First-principles data

Q: What does WC give for Ni2AuSn4 (R-3m)?
A: The density of states within about 0.2 eV of the Fermi level is 0.386 states/eV per atom.

Task: estimate the HISS result for the (010) surface of Ca2AuGa (Amm2) (8.2 Å film).
Answer: density of states within about 0.2 eV of the Fermi level 0.652 states/eV per atom

Q: What does PBEsol give for a Nb(Hf)[0] center in Hf2NbC3 (I4/mmm) (30-atom cell, from the pure elements)?
A: The formation energy is 0.77 eV.

Task: estimate the PBEsol result for an Au(Al)[0] center in MgScAu4Al2 (R-3m) (32-atom cell, from the pure elements).
Answer: formation energy 0.17 eV

Q: What does r2SCAN give for face-centered cubic aluminum?
A: The volume is 15.9 Å³ per atom.
Experimentally, it has a volume of 16.41 Å³/atom (diffraction).

Task: estimate the HSE06 result for Li substituting for Zn (site 2 of 2) in CdHg2Zn2Te5 (P1) (1 in 6) (remark: doubtful: it includes the strain energy of another functional's geometry).
Answer: substitution energy 0.03 eV

Q: What does MACE-MPA-0+D3(BJ) (machine-learned potential) give for BaSiTe3 (P-1)?
A: The volume is 34.5 Å³ per atom.

Task: estimate the PBEsol result for a Ga(Au) center in Ba2LaAu (P4mm) (1 in 8).
Answer: density of states within about 0.4 eV of the Fermi level 1.303 states/eV per atom